Crystal	Space group	System	Method	Remark	Result	measured
SiSe	F-43m	-	HSE06 hybrid DFT	-	density of states within about 0.2 eV of the Fermi energy 0.287 states/eV per atom; Fermi velocity averaged over the Fermi surface 5.840 10⁵ m/s	-
CaMn2P2	I4/mmm	-0.5% biaxial strain in the (001) plane	TM	-	density of states within about 0.2 eV of the Fermi energy 0.613 states/eV per atom; spin polarization P close to the Fermi level -43.46 %; maximum site-projected spin moment 1.317 μ_B	CaMn2P2 (P-3m1): ordered moment 4.2 μB (for Mn, give or take 0.5, at a low temperature, by neutron diffraction, on a single crystal)
CaScIn6	P4/mmm	-	DFT-LDA	-	density of states within about 0.2 eV of the Fermi energy 0.559 states/eV per atom	-
Co4Ga3Al	R-3m	-	r2SCAN meta-GGA	-	density of states within about 0.2 eV of the Fermi energy 0.570 states/eV per atom	-
YGa3	Pm-3m	-	r2SCAN meta-GGA	doubtful	density of states within about 0.2 eV of the Fermi energy 0.413 states/eV per atom; Fermi velocity averaged over the Fermi surface 6.973 10⁵ m/s	-
VIr2	Cmcm	-	MS1	-	density of states within about 0.2 eV of the Fermi energy 0.881 states/eV per atom	-
Hf2Ni4ZnGa	P-3m1	+1.6% uniaxial strain along [1-100], other dimensions held	mBEEF	-	density of states within about 0.2 eV of the Fermi energy 0.620 states/eV per atom	-
NbIrCo6	P4/mmm	-	DFT (PBEsol)	-	density of states within about 0.2 eV of the Fermi energy 1.405 states/eV per atom; spin polarization P close to the Fermi level 10.10 %; maximum site-projected spin moment 1.005 μ_B; element-resolved orbital moment for the most magnetic element 0.046 μ_B	-
MnOsSi2	P21	at 6 GPa	DFT (PBEsol)	-	density of states within about 0.2 eV of the Fermi energy 0.629 states/eV per atom; spin polarization P close to the Fermi level -31.01 %; maximum site-projected spin moment 0.720 μ_B	-
TaNb2Cr2N5	Imm2	at 15 GPa	HSE06 hybrid DFT	-	density of states within about 0.2 eV of the Fermi energy 0.278 states/eV per atom; spin polarization P close to the Fermi level -13.33 %; maximum site-projected spin moment 2.445 μ_B	-
NbWS4	P2/m	-	v2-sregTM	-	density of states within about 0.2 eV of the Fermi energy 0.532 states/eV per atom	-
RuZn7	Fm-3m	-	DFT (PBEsol)	-	density of states within about 0.2 eV of the Fermi energy 0.479 states/eV per atom	-